Computed values

With r2SCAN meta-GGA, we obtain for TiCsO6I [P312, no. 149] (-1% biaxial strain in the (0001) plane) a static permittivity of 9.3.
With HSE06 hybrid DFT, we obtain for Al3ZnBa [I4mm, no. 107] a calculated band gap of 0.00 eV.
Calculations on BiSnIn2Ag [P3m1, no. 156] with MACE-MPA-0 (machine-learned potential) yield a shear modulus (Hill average) of 7.92 GPa, a Young's modulus (Hill average) of 22.28 GPa, an elastic constant C11 of 46.37 GPa, an elastic constant C12 of 35.55 GPa, an elastic constant C13 of 35.59 GPa and an elastic constant C33 of 55.27 GPa.
With r²SCAN+rVV10, we obtain for InCuZr [P63/mmc, no. 194] (on the lattice of ZrAuIn) a density of states within about 0.2 eV of the Fermi level of 0.327 states/eV per atom.
Calculations on Zn5MgSe6 [P3m1, no. 156] with DD-r²SCANH yield a calculated band gap of 3.02 eV.
With GGA-PBEsol, we obtain for Ru2MoNb3 [P4/mmm, no. 123] a resistivity times mean free path, ρλ (along c) of 14.83 10⁻¹⁶ Ω m², a Poisson's ratio (Hill average) of 0.358, a longitudinal speed of sound in a polycrystal of 5.875 km/s, a transverse speed of sound in a polycrystal of 2.765 km/s and an elastic Debye temperature of 369.6 K.
Calculations on Al2SiSe [I-42d, no. 122] with DFT-LDA yield a hole mass (harmonic mean over directions) of 0.549 m_e, a shear modulus (Hill average) of 32.63 GPa, a Young's modulus (Hill average) of 84.03 GPa, an elastic constant C11 of 93.54 GPa and an elastic constant C12 of 53.76 GPa.
With r2SCAN meta-GGA, we obtain for Ni2TaB4 [Immm, no. 71] an energy of formation of -0.45 eV per atom.
With r2SCAN meta-GGA, we obtain for BaSr3Cl4I4 [I4mm] (on the lattice of BaSr3Cl4Br4) a mean distance to the nearest neighbour of 3.094 Å and a mean distance from the I site to its 10 nearest neighbours of 3.510 Å.
With r2SCAN meta-GGA, we obtain for Rh4MgCa3N4 [I4/mmm, no. 139] a density of states within about 0.4 eV of the Fermi level of 0.457 states/eV per atom, a highest zone-centre vibration of the computed cell of 807.0 cm⁻¹ and an energy of mixing from CaRhN and MgRhN in the P4/mmm structure of 44.20 meV/atom.
Calculations on Al2Ga2P3As [P3m1, no. 156] with r²SCANh yield a calculated band gap of 2.00 eV.
Calculations on Sr2SiGeO6 [P21, no. 4] (on the lattice of Ba2SiGeO6) with MS0 yield a calculated band gap of 4.22 eV.
Measurements on GaTe0.5Se0.5 (alloy, monoclinic, C2/m) find a band gap of 1.8 eV (nanostructure, photoluminescence). With GW (G₀W₀@r²SCAN), we obtain for Ga2TeSe [P-6m2] (+2.4% uniaxial strain along [11-20]) a calculated smallest direct gap of 1.071 eV.
With BLYP, we obtain for LaCsS2 [R-3m, no. 166] a calculated smallest direct gap of 2.764 eV.
With DFT-LDA, we obtain for ZrHfN [P3m1, no. 156] (remark: doubtful: it includes the strain energy of another functional's geometry) an energy of formation of -1.50 eV per atom.
With PET-OMAD-S (machine-learned potential), we obtain for GaCsTe2 [C2, no. 5] a lowest optical phonon at the zone centre (negative if imaginary) of 17.37 cm⁻¹.
With HSE06 hybrid DFT, we obtain for PbZnSeTe [R3m] a volume of 33.9 Å³ per atom.
With GGA-PBEsol, we obtain for SbBP2 [P3m1, no. 156] a volume of 17.9 Å³ per atom.
Calculations on Ti2ZrLuP2 [I4mm, no. 107] (+0.75% biaxial strain in the (001) plane) with r2SCAN meta-GGA yield a lattice constant a of 3.774 Å, a lattice constant c of 14.55 Å, a density of 6.795 g/cm³, a mean distance to the nearest neighbour of 2.678 Å, a shortest distance from Ti to its first shell of neighbours of 2.625 Å and a longest distance from Ti to its first shell of neighbours of 2.668 Å.
Calculations on PbRa2BaF8 [P4/mmm, no. 123] with SCAN (remark: doubtful: it includes the strain energy of another functional's geometry) yield an energy of mixing from BaRa3F8 and BaPb3F8 in the Pm-3m structure of 12.08 meV/atom.
Calculations on Al3As2Sb [P3m1, no. 156] (at 1 GPa) with r2SCAN meta-GGA yield a change in volume of -1.430 %.
Calculations on Hf2B3C [Imm2, no. 44] with r²SCAN+SOC yield a volume of 9.6 Å³ per atom.
With HSE06 hybrid DFT, we obtain for SnGe2Sb2Te6 [R3m, no. 160] (remark: doubtful: it includes the strain energy of another functional's geometry) an energy of formation of -0.10 eV per atom.
With HSE06 hybrid DFT, we obtain for IrN2 [P21/c, no. 14] (+1.2% uniaxial strain along [010]) a longest distance from Ir to its first shell of neighbours of 2.129 Å and a mean transverse strain of -0.139 %.